First-principles data

With rVV10, we obtain for C4H5BrClN3 (P-1, No. 2) (+4.5% isotropic strain within the (001) plane) a cell volume per atom of 12.3 Å3/atom. In the lab, unstrained C4H5BrClN3 (P-1) shows a volume of 11.97 Å³/atom (158 K, diffraction).

Calculations on Hg4S2SeTe (I-42m, No. 121) with DFT (r2SCAN) (remark: doubtful) yield a formation energy from the elements of -0.19 eV per atom.

With DFT (r2SCAN), we obtain for Rb3TeO3F3 (R3, No. 146) (fixed Cs3TeO3F3 cell) a mean NN distance of 2.249 Å and a mean radius of the first coordination shell around the rubidium site of 3.205 Å.

With DFT-PBEsol, we obtain for Ta5WV4 (P4/mmm, No. 123) a lowest q = 0 optical phonon frequency ν_opt (minus sign if imaginary) of 35.84 1/cm.

Calculations on Cu2HgSiSeS2Te (Cm) with SevenNet-l3i5 (machine-learned potential) yield a formation energy from the elements of -0.28 eV per atom.

Calculations on MnGe (P213) (spins parallel) with DFT-PBEsol yield a cell volume per atom of 12.8 Å3/atom.

Calculations on γ-tellurium dioxide with hybrid DFT (HSE06) yield a unit-cell edge length b of 4.937 Å, a lattice constant c of 8.904 Å, a D_calc of 5.374 g cm⁻³, a mean NN distance of 1.862 Å, a shortest Te–neighbor distance in the first coordination shell of 1.849 Å and a distance from Te to its farthest first-shell neighbor of 2.149 Å. In experiments on it, a = 4.351, b = 4.898, c = 8.576 Å (diffraction, on the paper's own axes). In experiments on TeO2 (tetragonal, P41212), the density is 5.99 g/cm³ (298 K, X-ray density).

Calculations on Sc3IrZn2 (I4/mmm, No. 139) with DFT (r2SCAN) yield a cell volume per atom of 17.7 Å3/atom.